* Li₄Cd₂CS₂ in P4/mmm: r2SCAN ΔH_f -0.35 eV/atom
* gallium bismuth aluminum oxide GaBi₃Al₄O₁₂ in R3: PBEsol reciprocal of the direction-averaged inverse hole effective mass 2.511 m_e
* HgS (mercuric sulfide) in P6₃mc: PBE average volume per atom 27.0 A^3/atom; vs experiment: HgS (F-43m): volume = 25.05 Å³/atom (diffraction)
* Hf-Pt-Zn compound Hf₄PtZn in C2/m: PBE (remark: without LO-TO splitting) ω_max(Γ) 172 cm^-1
* ordered PbHf₀.₅Zr₀.₅O₃ in P4mm: mBJ electron effective mass 0.37 m_e
* manganese bismuth telluride MnBiTe₃ in C2/m: rev-vdW-DF2 net magnetic moment μ 0.00 μB/atom
* Cd3SSeTe in P3m1, +3% biaxial strain in the (0001) plane: SCAN average volume per atom 30.4 A^3/atom
* gallium aluminum arsenide Ga₂AlAs₃ in P3m1: PBEsol isotropic shear modulus μ (Hill approximation) 42.08 GPa, aggregate Young's modulus Y (VRH) 105.3 GPa, stiffness matrix element C11 134.8 GPa, stiffness matrix element C12 43.29 GPa, stiffness matrix element C13 34.32 GPa